DFT results

* YTh2C in P-3m1: DFT-r2SCAN formation energy -0.17 eV/atom
* Pd5Ga3 in Pbam: PBEsol, at 300 K with vibrations volume at 300 K with vibrations by PBEsol 14.49 Å³ per atom [experiment: volume 14.35 Å³/atom (diffraction)]
* Li15Cu8Sb6 in R-3m: DFT-r2SCAN volume 15.2 Å³/atom
* PtGa2HfSe6 in P3m1, temperature: 300: Boltzmann equation in PET-MAD, on a structure that the potential relaxed and DFT didn't mean lattice thermal conductivity at 300 K by the Boltzmann equation in a learned potential 12.50 W/(m K), lattice thermal conductivity in its best direction at 300 K by the Boltzmann equation in a learned potential 18.60 W/(m K), lattice thermal conductivity in its worst direction at 300 K by the Boltzmann equation in a learned potential 0.31 W/(m K), ratio of the best direction's lattice thermal conductivity to the worst's at 300 K by the Boltzmann equation in a learned potential 60.63, mean lattice thermal conductivity with one isotope of each element at 300 K by the Boltzmann equation in a learned potential 13.02 W/(m K), mean width of the phonons, as a share of their frequency, at 300 K by the Boltzmann equation in a learned potential 1.3 %
* CsAu4 in P-6m2, element: Au: DFT-r2SCAN mean screening shift of Au 4f7/2 0.22 eV
* ZnGa2GeN4 in I-42m: a calculation of effective masses (r²SCAN on HSE06's structure, without spin-orbit coupling) hole mass in the lightest direction 0.85 mₑ, hole mass in the heaviest direction 1.02 mₑ, holes' distance to the next band at their edge 0.08 eV, electrons' least distance to the next band, among the states near their edge 1.55 eV, holes' least distance to the next band, among the states near their edge 0.00 eV
* Nd2ThN3 in Immm: DFT-PBEsol mean linear thermal expansion at 300 K in the full quasi-harmonic approximation by PBEsol 7.8 10⁻⁶/K, share of the other modes' expansion at 300 K that stiffening modes cancel, by PBEsol 0.0 %
* K3Au3Sb2 in R-3m: r²SCAN+rVV10 with independent particles and r²SCAN+rVV10's gap, at long wavelengths long-wave birefringence by independent particles 0.046, long-wave refractive index by independent particles 3.38
* NiOsSb4 in P21/c: DFT-r2SCAN computed band gap 0.00 eV
* SnTaSe2 in P-6m2: DFT-r2SCAN volume 23.6 Å³/atom
* Sc4NiPt3 in Im-3m: DFT-r2SCAN magnetic moment 0.00 μB/atom
* 1T-Sc2CCl2: r²SCAN+D4 formation energy -1.87 eV/atom
* AuCl in P42/ncm: DFT-HSE06 computed least direct gap 2.92 eV
* ZrP2O6F2 in P-3m1: r²SCAN+rVV10 static dielectric constant 7.2
* Hf2C in P-3m1: phonons alone in PBEsol, at 300 K mean free path of electrons at 300 K 6.7 nm
* YAg2Hg4 in I4/mmm: the learned potential PET-MAD, at its own relaxed structure and not DFT's volume by a learned potential 21.52 Å³ per atom, formation energy by a learned potential -0.165 eV per atom, energy above rivals by a learned potential 75 meV per atom